Simulation summary

| Compound | Symmetry | Case | measured | Method | Remark | Result |
|---|---|---|---|---|---|---|
| monoclinic CdGeO4Sn2 | No. 8 | external pressure of 1.5 GPa | - | LDA | - | computed band gap 0.63 eV |
| rock-salt AgCl | No. 225 | uniaxial strain ∥ [110]: -0.75% | unstrained AgCl (Fm-3m): volume 21.33 Å³/atom (diffraction) | LDA | - | volume 19.4 Å³/atom |
| rhombohedral CCaN2 | No. 166 | under +3% shear between [0001] and [1-100] | - | LDA | - | hole mass (harmonic mean over directions) 0.750 m_e; energy relative to the unstrained cell -0.011 meV/atom; shear stress 0.005 GPa |
| Mn2BiAs | P-6m2 | - | - | GGA-PBEsol | - | net moment 1.45 μB/atom |
| orthorhombic AlO8ScTa2 | No. 44 | - | - | LDA | - | hole mass (harmonic mean over directions) 2.076 m_e |
| HfTa3Si4 | Pmma | at 3 GPa | - | LDA | - | longest distance from Hf to its first shell of neighbours 2.993 Å; change in volume -1.719 % |
| trigonal Se | No. 152 | external pressure of 4.5 GPa | Se (hexagonal tellurium structure) at ambient pressure: band gap 1.8 eV (298 K) | LDA | - | computed band gap 0.00 eV |
| anatase IrO2 | No. 141 | - | IrO2 (P42/mnm): formation enthalpy -58 kcal/mol (298 K) | LDA | doubtful: it includes the strain energy of another functional's geometry | energy of formation -0.87 eV/atom |